{"formula": "Fe3TeO6", "sg": "R-3", "xc": "DFT-PBEsol", "remark": "not the ground state", "DOS within ~0.4 eV of EF [states/eV per atom]": 0.515, "spin polarization near EF [%]": -94.01, "largest atomic spin magnetic moment [μ_B]": 3.594}
{"formula": "BaTi2HfO6", "sg": "R32", "case": "at 9 GPa", "xc": "DFT-PBEsol", "cell volume per atom [Å3/atom]": 11.4}
{"formula": "Cd2Mn2O7", "sg": "Fd-3m", "xc": "MACE-MPA-0 (machine-learned potential)", "longitudinal acoustic velocity (polycrystalline average) [km/s]": 5.855, "speed of sound (shear waves, polycrystal) [km/s]": 3.059, "ΘD (elastic) [K]": 452.2}
{"formula": "Mg6CoNi2", "sg": "P2", "case": "+1% biaxial strain in the (001) plane", "xc": "EAM (force field)", "remark": "doubtful: it relaxed to a cell whose proportions differ from the given one's by over 8%", "cell volume per atom [Å3/atom]": 19.3}
{"formula": "HfF2I2", "sg": "Cmmm", "xc": "DFT (LDA)", "calculated Eg^dir [eV]": 1.353}
{"formula": "ordered In0.2Ga0.8As0.4Sb0.6", "sg": "I-4m2", "case": "+2.4% biaxial strain in the (001) plane", "xc": "DFT (LDA)", "calculated bandgap [eV]": 0.00}
{"formula": "ordered In0.5Ga1.5O3", "sg": "Cm", "case": "+1% biaxial strain in the (001) plane", "xc": "PET-OMAD-S+D3(BJ) (machine-learned potential)", "cell volume per atom [Å3/atom]": 11.4}
{"formula": "Al3GaP4", "sg": "P-43m", "case": "+1.5% uniaxial strain along [001]", "xc": "LDA (VWN)", "calculated Eg^dir [eV]": 1.436}
{"formula": "Li17Ni3Sn6", "sg": "P31m", "xc": "DFT-PBE", "formation energy [eV/atom]": -0.32}
{"formula": "SnSiO4", "sg": "R-3m", "case": "at 4 GPa", "xc": "SevenNet-0 (machine-learned potential)", "cell volume per atom [Å3/atom]": 22.0}
{"formula": "Ni2GaAs", "sg": "Pmn21", "case": "-1% uniaxial strain along [010]", "xc": "PET-OMAD-S (machine-learned potential)", "cell volume per atom [Å3/atom]": 13.2}
{"formula": "ordered Ta0.25Nb0.75Co2", "sg": "R3m", "case": "+3% biaxial strain in the (0001) plane, other dimensions held", "xc": "DFT-PBEsol", "DOS within ~0.4 eV of EF [states/eV per atom]": 1.594, "elastic strain energy [meV/atom]": 39.80, "avg. in-plane stress (+ = tension) [GPa]": 15.96}
{"formula": "sodium bismuth disulfide", "sg": "R-3m", "measured": "NaBiS2 (alloy, Fm-3m): band gap = 1.4 eV (nanostructure, optical absorption)", "xc": "rev-vdW-DF2", "calculated Eg^dir [eV]": 1.558}
{"formula": "MgSnN2", "sg": "I-42d", "xc": "vdW-DF-cx", "formation energy [eV/atom]": -0.59}
{"formula": "YErV2O8", "sg": "I-4", "xc": "TPSS", "magnetization M [μ_B/atom]": 0.25}
{"formula": "LaBi2O4Cl", "sg": "P4/mmm", "xc": "PBE+U", "hole eff. mass (directional harmonic avg.) [m_e]": 1.113}
{"formula": "ScInAl2O6", "sg": "P-3m1", "xc": "DFT-PBEsol", "electron effective mass [m_e]": 0.43}
{"formula": "GeSi2O6", "sg": "C222", "xc": "DFT (LDA)", "calculated bandgap [eV]": 4.50}
{"formula": "HfSi3C2Ge2", "sg": "Pm", "xc": "DFT-PBEsol", "cell volume per atom [Å3/atom]": 15.9}
{"formula": "ScSb3Se2Te4", "case": "2D sheet, +4.8% uniaxial strain in its plane, at right angles to a shortest lattice vector, other dimensions held", "xc": "DFT-PBE", "remark": "doubtful", "valence band maximum below the vacuum level [eV]": 4.98}
{"formula": "Cs2CuInBr6", "sg": "P4/mmm", "xc": "DFT-PBEsol", "formation energy [eV/atom]": -1.22}
{"formula": "WMo", "sg": "Pmmm", "case": "-1.5% biaxial strain in the (100) plane", "xc": "MACE-MPA-0 (machine-learned potential)", "cell volume per atom [Å3/atom]": 15.6}
{"formula": "tetragonal perovskite monostrontium ruthenate", "sg": "I4/mcm", "case": "-2.4% uniaxial strain along [100]", "measured": "unstrained SrRuO3 (perovskite): saturation moment per atom = 0.32 μB (approximate, ground state)", "xc": "DFT-PBEsol", "magnetization M [μ_B/atom]": 0.32}
{"formula": "VMoC2", "sg": "P4/mmm", "case": "+2.25% biaxial strain in the (110) plane, other dimensions held", "xc": "DFT-PBE", "DOS within ~0.2 eV of EF [states/eV per atom]": 0.620, "mean magnitude of the group velocity on the Fermi surface [10⁵ m/s]": 4.917, "elastic strain energy [meV/atom]": 22.93, "avg. in-plane stress (+ = tension) [GPa]": 15.77}